Calculated properties

- tetragonal Co2LaGe2 (#139): r2SCAN+rVV10 cell volume per atom 16.8 Å³/atom
- monoclinic molybdenum trifluoride (#12): r2SCAN+rVV10 cell volume per atom 11.5 Å³/atom; vs observed: MoF3 (Pm-3m): volume 14.81 Å³/atom (diffraction)